DFT results

formula & space group & case & measured & method & remark & result \\
\hline
B2 CsBr & - & - & C44 7.5 GPa (CsCl type, single crystal, 298 K) & LAK & - & elastic constant C$_{33}$ 34.0 GPa; elastic constant C$_{44}$ 9.5 GPa; elastic constant C$_{66}$ 9.5 GPa \\
chalcopyrite TlCuSe$_{2}$ & - & - & a = 5.844, c = 11.65 Å (chalcopyrite, L.T., 298 K) & BLYP & - & lattice parameter along the a axis 6.114 Å; c-axis length 12.315 Å \\
TmAu3 & Pmmn & - & a = 5.068, b = 6.03, c = 4.93 Å (diffraction, on the paper's own axes) & optB86b-vdW & - & lattice parameter along the a axis 4.962 Å; unit cell dimension b 6.051 Å; c-axis length 5.087 Å \\
orthorhombic Na$_{3}$VB$_{6}$O$_{13}$ & P2$_{1}$2$_{1}$2$_{1}$, orthorhombic & - & - & LDA & - & formation enthalpy -2.65 eV/atom \\
rock-salt RbI & Fm-3m & - & a = 7.34 Å (298 K) & vdW-DF3-opt2 & - & lattice parameter along the a axis 7.277 Å \\
NaOsO3 & Pnma & - & - & RPBE & - & formation enthalpy -1.10 eV/atom \\
hemimorphite (Zn$_{4}$Si$_{2}$O$_{7}$(OH)$_{2}$·H$_{2}$O) & - & - & volume 11.48 Å³/atom (diffraction) & revPBE+D3 & - & volume per atom 11.7 Å3/atom \\
shandite-type Co$_{3}$Sn$_{2}$S$_{2}$ & - & - & - & BEEF-vdW & - & formation enthalpy -0.29 eV/atom \\
powellite (CaMoO$_{4}$) & - & r²SCAN-relaxed geometry & band gap 3.87 eV (powder, optical band gap) & G₀W₀@r²SCAN & - & calculated minimum direct energy gap 5.68 eV \\
monoclinic KEuGeS$_{4}$ & P2$_{1}$, monoclinic & - & - & r²SCAN0 & - & formation enthalpy -1.33 eV/atom \\
tetragonal CsAg$_{5}$Te$_{3}$ & P4$_{2}$/mnm, tetragonal & geometry optimized at the r²SCAN+rVV10 level & - & G₀W₀@HSE06 & - & calculated band gap 0.72 eV \\
orthorhombic perovskite BaZrS$_{3}$ & - & geometry optimized at the r²SCAN+rVV10 level & band gap 1.94 eV (powder) & G₀W₀@r²SCAN & - & calculated minimum direct energy gap 2.14 eV \\
CaGa2O4 & Pna21 & - & - & r²SCANh & - & calculated band gap 4.69 eV \\
γ-CuBr & F-43m & - & electronic permittivity 4.08 (zincblende) & PBEsol & - & optical permittivity ε$_{opt}$ 6.67 \\
orthorhombic WTe$_{2}$ & Pmn2$_{1}$, orthorhombic & - & WTe2 (Pmn21): band gap 0.07 eV (nanostructure, 1 layer, micro-focus laser ARPES at 30-40 K) & r²SCANh & - & calculated band gap 0.00 eV \\
luberoite (Pt$_{5}$Se$_{4}$) & - & - & formation enthalpy -241.67 kJ/mol & rVV10 & - & formation enthalpy -0.28 eV/atom \\
fluorite-type AuGa$_{2}$ & - & - & a = 6.075 Å (fluorite type) & r2SCAN & - & lattice parameter along the a axis 6.099 Å \\
rock-salt NaI & - & - & volume 33.90 Å³/atom (diffraction) & PBE & - & volume per atom 34.9 Å3/atom \\
Nd4InSbS9 & P43212 & on the r2SCAN structure & Nd4InSbS9 (tetragonal): band gap 2.12 eV & HSE06 & 4f levels left out & calculated band gap 3.07 eV \\
tetragonal CaC$_{2}$ & I4/mmm, tetragonal & - & CaC2 (P-1): volume 16.32 Å³/atom (diffraction) & BLYP & - & volume per atom 16.8 Å3/atom \\
akermanite Ca$_{2}$MgSi$_{2}$O$_{7}$ & - & - & refractive index 1.633 (akermanite, at 589 nm), size of the birefringence 0.007 (akermanite, at 589 nm) & PBE0 & of the electrons alone, at long wavelengths & optical index n 1.63; optical birefringence 0.00831 \\
monoclinic Tl$_{3}$CuNb$_{2}$Se$_{12}$ & P2$_{1}$/c, monoclinic & - & volume 26.09 Å³/atom (175 K, diffraction) & revPBE+D3 & D3 may have made this false & volume per atom 26.2 Å3/atom \\
double perovskite Cs2NaFeCl6 & Fm-3m & - & a = 10.34 Å (295 K, powder X-ray diffraction) & PBEsol & - & lattice parameter along the a axis 10.263 Å \\
monoclinic CaSi$_{2}$O$_{5}$ & - & - & a = 6.342 Å (single crystal, single-crystal X-ray diffraction at room pressure, on the paper's own axes) & HSE06+D3 & - & lattice parameter along the a axis 6.293 Å; unit cell dimension b 8.334 Å; c-axis length 6.516 Å; crystallographic angle β 113.22 ° \\